Calculated properties

formula; space group; case; theory; remark; result; expt.
Hf3S5Se; -; 2D slab, biaxial in-plane strain ε = +1.5%; PBEsol; -; minimum optical phonon frequency ω_min at the Γ point (imaginary modes negative) 51.11 1/cm; -
Ta2TiVC4; C2/m; -1% uniaxial strain along [010]; PET-MAD-S 1.6 (machine-learned potential); -; average volume per atom 10.3 Å^3/atom; -
IrAgCd4Al2; R3m; -; SevenNet-l3i5 (machine-learned potential); -; average volume per atom 20.3 Å^3/atom; -
RuBi2FeO6; C2/m; -; PBE; -; "electronic density of states near the Fermi level (within about 0.2 eV) 0.552 states/eV per atom; spin polarization ratio near the Fermi energy -43.88 %; highest spin magnetic moment among all atomic sites 2.966 μ_B"; -
CrOsO6; P4/mbm; -1% biaxial strain in the (001) plane; r2SCAN; -; strain component in the direction normal to (001) 0.096 %; -
MgIn2HfO6; P-3m1; +1.5% [11-20] uniaxial strain; PBEsol; -; average volume per atom 12.7 Å^3/atom; -
Ca2BiNbO6; P4/mmm; -; PBE; doubtful: it includes the strain energy of another functional's geometry; E_form -2.07 eV/atom; -
ordered WS0.5Se1.5; -; 2D slab, +0.8% in-plane uniaxial strain perpendicular to the shortest lattice vector; HSE06@PBE; -; computed minimum direct band gap 2.011 eV; -
Be5Au; F-43m; -; BLYP; doubtful; bulk modulus B 192 GPa; -
B2 ScRu; Pm-3m; -3% uniaxial strain along [110]; PBE; -; average volume per atom 16.4 Å^3/atom; unstrained ScRu (Pm-3m): volume = 16.43 Å³/atom (diffraction)
ScGaO3; R32; -; revPBE; doubtful; orientationally averaged effective hole mass (harmonic average) 1.467 mₑ; -
TiGeO4; P21/c; -4.5% uniaxial strain along [100]; PBEsol; without LO-TO splitting; top zone-centre optical mode 808 1/cm; -
Hf2ZrSnO8; Pmm2; -; GW (G₀W₀@PBE); -; computed minimum direct band gap 3.955 eV; -
hcp Al; -; -; r2SCAN; without LO-TO splitting; top zone-centre optical mode 327 1/cm; -
ordered Mg0.5Hg0.5Se0.75Te0.25; P3m1; -; PBE; -; minimum optical phonon frequency ω_min at the Γ point (imaginary modes negative) 19.32 1/cm; -
Ba2InBi; Amm2; +3.6% shear strain between [100] and [001]; r2SCAN; -; computed electronic band gap 0.00 eV; -